First-principles data

At the r²SCAN+U level, FeMnKO4 (P21/m, #11) shows an atomic volume of 13.5 A^3/atom.
According to r2SCAN meta-GGA, TaZn3La3SrBa4O15 (P63mc, #186) has a K_0 of 103 GPa.
At the optB86b-vdW level, Ga2AuTe4 (R-3m, #166) shows an atomic volume of 28.8 A^3/atom.
At the G0W0 with the Bethe-Salpeter equation (from r²SCAN) level, baddeleyite-type TiO2 (P21/c) shows a calculated optical band gap (G0W0-BSE) of 3.53 eV, a lowest zero-momentum exciton energy E_X (G0W0/BSE) of 3.58 eV and a calculated binding energy of the exciton associated with the optical gap of 0.36 eV. Experimentally, TiO2 (phase not stated) has a band gap of 3.22 eV.
At the r2SCAN meta-GGA level, GaCoO3 (C2/m, #12) shows a K_0 of 195 GPa.
According to HSE06 with spin-orbit coupling, BiAsSe2S (R3m, #160) has a CBM k-linear spin-splitting strength (HSE06+SOC) of 1.95 eV Å, an overall proportion of CBM spin polarization along one axis from HSE06 of 50 %, a difference between the minimum direct gap and the fundamental gap (HSE06+SOC) of 0.00 eV, an overall weight of one spin axis in the VB-edge spin texture with the HSE06 hybrid functional of 50 %, a ΔE_valley (VBM, HSE06) of 0.000 meV and a proportion of Rashba-type spin texture at the CB edge calculated with HSE06 of 100 %.
At the r2SCAN meta-GGA level, BeB4S7 (C2, #5) shows a K_0 of 95 GPa.
At the r²SCAN+rVV10 level, Hf4GeSe9 (R-3m, #166) shows an atomic volume of 25.7 A^3/atom.
According to r²SCAN, from the Fermi surface, PaCuGe (P63/mmc) has a direction-averaged plasma frequency of 1.33 eV.
According to r²SCAN+rVV10, BiLiTe2 (R-3m, #166) has a calculated E_g of 1.42 eV.
According to r2SCAN meta-GGA, Cu3Li (Pm-3m, #221) has a r2SCAN full-QHA average linear CTE at 300 K of 20.4 ×10⁻⁶ K⁻¹, a percentage of the positive CTE contribution offset by negative-Grüneisen modes at 300 K (r2SCAN) of 0.00 % and a product of the modulus of elasticity E and the squared mean coefficient of linear thermal expansion at 300 K from r²SCAN of 34.3 J/(m³ K²).
According to HSE06 hybrid DFT, perovskite ZrBaS3 (Pnma, #62) has a calculated direct band gap of 1.80 eV and a calculated band gap in the presence of spin-orbit coupling of 1.75 eV. Experimentally, it has a band gap of 1.92 eV (single crystal, 295 K, band-to-band photoluminescence) and a band gap of 1.85 eV (distorted perovskite, ceramic, optical measurement).